Computed values

formula; space group; functional; remark; net magnetic moment [μB per atom]; measured
YScPd₂; Fm-3m; r²SCAN; -; 0.0; -
CuNF; R-3m; r2SCAN+D4; -; 0.0; -
W₄TcP₅; Amm2; GGA-PBEsol; -; 0.0; -
NdCdPO; R-3m; r²SCAN; 4f moments left out; 0.0; -
perovskite strontium cobaltite; -; r2SCAN+U; -; 0.6; saturation moment per atom = 0.5 μB (cubic perovskite)
MgRh₂Te₄; C2/m; r²SCAN; -; 0.0; -
sodium tetrasilicate; C2; r2SCAN+rVV10; -; 0.0; -
indium phosphide; -; r2SCAN+rVV10; -; 0.0; -
fluorite zirconia; -; r2SCAN+rVV10; -; 0.0; -
NaCaAs; P4/nmm; r2SCAN+rVV10; -; 0.0; -
zirconium nitride fluoride; P4/nmm; r2SCAN+D4; -; 0.0; -
ordered Sn₀.₅Ge₀.₅O; C2; vdW-DF3-opt2; -; 0.0; -
stillwellite-type calcium borophosphate; -; r²SCAN; -; 0.0; -
Ni₃Cu₄Al₈; Pm-3m; GGA-PBE; -; 0.0; -
Ag3NbSe4; P-43m; r2SCAN+rVV10; -; 0.0; -
Y₂Sc₂Ru₃H₂; I4/mmm; r²SCAN; -; 0.0; -
Th₂PbN; P4/nmm; r²SCAN; -; 0.0; -
Ca₂La₃Al₂Si₈; Immm; GGA-PBE; -; 0.0; -
Ta₅Ni₆Sn₆; Cm; r²SCAN; -; 0.0; -
Ta₃Ru₂CuSn₃; Cc; r²SCAN; -; 0.0; -
bismuth sulfochloride; P2₁/m; r2SCAN+rVV10; -; 0.0; -
NiCuBe₂; Fm-3m; GGA-PBE; -; 0.0; -
Cs₅GdO₄; Cm; r²SCAN; the magnetic order is undecided; 0.7; -
K₃W₂Co₄As₆; C2/m; r²SCAN; -; 0.0; -
Li2ZrMoO6; R3; r2SCAN+rVV10; -; 0.0; -
SrGaGeH; P3m1; r2SCAN+rVV10; -; 0.0; -
AgTi2TaS6; P3m1; r2SCAN+rVV10; -; 0.0; -
CsLiPt₃Ga₄; P4/mmm; GGA-PBE; -; 0.0; -
ZrCu₂; I4/mmm; r²SCAN; -; 0.0; -
BaLaIr4; F-43m; GGA-PBE; -; 0.0; -
CsAu₄InS₄; P4₂/nmc; r2SCAN+rVV10; -; 0.0; -
ordered Ga₁.₅Al₀.₅O₃; R3; r²SCAN; -; 0.0; -